crystal & symmetry & system & functional & remark & result & expt. \\
\hline
ThSbTe & P4/nmm & - & r2SCAN+rVV10 & - & mass density 8.90 g cm⁻³; formation energy with respect to competing phases -48 meV per atom; cohesive energy 5.07 eV atom⁻¹; N(E$_F$) 0.41 per eV per atom & - \\
NiSr$_2$ & C2/m & - & r2SCAN+rVV10, from the optical spectrum & - & Drude plasma frequency 1.90 eV & - \\
SnFe$_5$ & P$\bar{3}$m1 & - & DFT-r2SCAN & - & mass density 8.38 g cm⁻³; formation energy with respect to competing phases 52 meV per atom; cohesive energy 4.37 eV atom⁻¹; N(E$_F$) 0.56 per eV per atom & - \\
Cd$_4$Se$_3$S & Pmn2$_1$ & - & Boltzmann equation in r2SCAN+rVV10 & - & proportion of κ$_L$ due to wave-like phonon tunnelling at 300 K (Boltzmann equation, r2SCAN) 3.07 %; ratio of κ$_L$ in the most conductive direction to that in the least conductive at 300 K (Boltzmann transport, r²SCAN) 1.13; 300 K lattice thermal conductivity (LTC) in the lowest-κ direction from r2SCAN Boltzmann transport calculations 4.41 W/m·K; mean relative phonon linewidth at 300 K (BTE, r2SCAN) 2.54 %; isotropic average of the lattice thermal conductivity tensor at 300 K (Boltzmann transport, r2SCAN meta-GGA) 4.67 W/m·K & - \\
RbSbTeO6 & Imma & temperature: 300 & DFT-r2SCAN & - & c-axis lattice thermal conductivity at 300 K from the Boltzmann transport equation with r2SCAN 3.00 W/m·K & - \\
AlZnPS & R3m & - & r2SCAN+rVV10 & - & formation enthalpy -0.86 eV atom⁻¹ & - \\
Zn$_3$PtBa$_4$ & Pmm2 & - & DFT-r2SCAN & - & formation enthalpy -0.37 eV atom⁻¹ & - \\
SnAg$_2$Te$_2$Se & Cmc2$_1$ & - & DFT-HSE06 & - & Δn at 248 nm (HSE06 bands) 0.296; refractive index n at 248 nm from the HSE06 band structure 2.53 & - \\
CoSb2-type iridium pernitride & - & - & DFT-HSE06 & - & HSE06 BTE lattice thermal conductivity κ$_L$ in the best-conducting direction at 300 K 199.49 W/m·K; Δκ$_L$/κ$_L$ from natural to isotopically pure composition (HSE06, 300 K) 6.2 % & - \\
Sn$_2$AlBa$_2$F$_{11}$ & P3$_2$ & - & HSE06, on the structure from r2SCAN, of the electrons alone, at long wavelengths & - & birefringence Δn calculated with HSE06 0.017; refractive index from the HSE06 hybrid functional 1.596 & - \\
In4AsP3 & P-43m & - & DFT-HSE06 & - & net magnetization 0.00 μB/atom & - \\
silver metagermanate (Ag$_2$GeO$_3$) & Cmc2$_1$ & - & r2SCAN, harmonic & - & min ω$_{opt}$(Γ) (r2SCAN, < 0 if imaginary) -29 cm^-1; frequency of the top phonon branch at Γ at the r2SCAN level, ignoring LO-TO splitting 805 cm^-1; r2SCAN minimum phonon frequency ω$_{min}$ over cell-doubling modes (< 0 if imaginary) -38 cm^-1; largest imaginary phonon frequency (r2SCAN, given as negative, 0 if none) -38 cm^-1; maximum phonon energy ħω_max (r²SCAN) 826 cm^-1 & - \\
wurtzite-derived magnesium germanium nitride & - & - & DFT-HSE06 & - & calculated direct band gap 4.15 eV & MgGeN2 (Pna21): band gap 4.28 eV (film, optical transmittance) \\
ZrMnO$_3$ & R$\bar{3}$ & temperature: 300 & r2SCAN+U & - & four-phonon contribution to the total scattering rate of heat-carrying phonons at 300 K (BTE, r2SCAN+U) 8.0 %; thermal-conductivity-weighted median phonon mean free path Λ$_{50}$ at 300 K (Boltzmann transport, r2SCAN with Hubbard U) 54.0 nm & - \\
VCuO$_3$ & C2/c & - & DFT-HSE06 & - & volume per atom 12.5 Å^3/atom & - \\
Gd2W3O12 & Pbcn & - & HSE06, on the structure from r2SCAN, of the electrons alone, at long wavelengths & - & birefringence Δn 0.019; index of refraction 1.609 & - \\
CuV2O6 & P-1 & - & DFT-PBEsol & - & mass density 3.81 g cm⁻³; formation energy with respect to competing phases -8 meV per atom & - \\
Al$_5$As$_3$S$_3$ & Cm & start: r²SCAN, carriers: holes & G₀W₀@r2SCAN, with spin-orbit coupling where it matters, averaged at 300 K, over all directions & - & direction-averaged hole mass from G0W0 0.472 m0 & - \\
InTi$_2$C MAX phase & - & (10$\bar{1}$0) facet & DFT-r2SCAN & - & γ$_{surf}$ 1.87 J/m² & - \\
ReSrN$_3$ & Pbcm & - & r2SCAN+rVV10 with the gap of HSE06, with independent particles & - & film extinction coefficient at 633 nm 0.00; index of refraction of the film at 633 nm 2.86 & - \\
Ti$_2$Sc$_2$O$_7$ & C2/c & element: O & the Bethe-Salpeter equation for an X-ray absorption spectrum (on r2SCAN's bands) & at one of O's 7 sites & BSE absorption cross-section at the first O K-edge peak 1.46 Mb & - \\
ScKS$_2$ & R$\bar{3}$m & - & r2SCAN+rVV10 & - & net magnetization 0.00 μB/atom & - \\
ZnHfO3 & R3c & - & DFT-r2SCAN & - & mass density 8.40 g cm⁻³; formation energy with respect to competing phases 70 meV per atom; cohesive energy 6.14 eV atom⁻¹ & - \\
barium tetragermanate (BaGe$_4$O$_9$) & P321 & - & DFT-HSE06 & - & calculated band gap E$_g$ 5.22 eV & - \\
AlZnAsSe & R3m & - & perturbation theory (r2SCAN) & - & optical dielectric constant (AMSET input) 7.3 & - \\
rubidium bromate (RbBrO$_3$) & R3m & - & G₀W₀@r2SCAN & - & calculated minimum direct gap minus fundamental gap from G0W0, excluding exciton binding 0.00 eV & - \\
Ni$_9$Fe$_2$Sb & P4/mmm & - & DFT-r2SCAN & - & formation enthalpy -0.10 eV atom⁻¹ & - \\
Al$_2$ZnSe$_2$S$_2$ & C2 & - & DFT-HSE06 & - & volume per atom 22.7 Å^3/atom & - \\
InLiGe$_2$Se$_6$ & Cc & (110) facet & DFT-r2SCAN & - & γ$_{surf}$ 0.22 J/m² & - \\
ZrScGe$_4$ & Amm2 & - & DFT-r2SCAN & - & net magnetization 0.00 μB/atom & - \\
Ni$_2$Ge$_3$O$_8$ & C2/m & - & Boltzmann equation in r2SCAN+U & - & wave-like tunneling fraction of the lattice thermal conductivity at 300 K from the Boltzmann transport equation with r2SCAN+U 2.11 %; mean fractional linewidth ⟨Γ/ω⟩ at T = 300 K from the r2SCAN+U phonon Boltzmann equation 1.36 % & - \\
R-phase BFO & - & - & PBEsol, on the structure from r2SCAN+U, of the electrons alone, at long wavelengths & - & refractive index n (PBEsol) 3.548; Δn (PBEsol) 0.294 & size of the birefringence 0.34 (at 550 nm, optically negative, 297 K, retardation measured on an oblique cut); BiFeO3 (R3c): refractive index 2.6 (film, at 635 nm, transmission) \\